Computed values

* hexagonal ordered Ge0.75Si0.25 [P63mc]: GFN1-xTB (tight binding) volume per atom 23.7 Å^3/atom
* hcp Tl: r2SCAN volume per atom 30.0 Å^3/atom [experiment: volume 28.04 Å³/atom (5 K, diffraction)]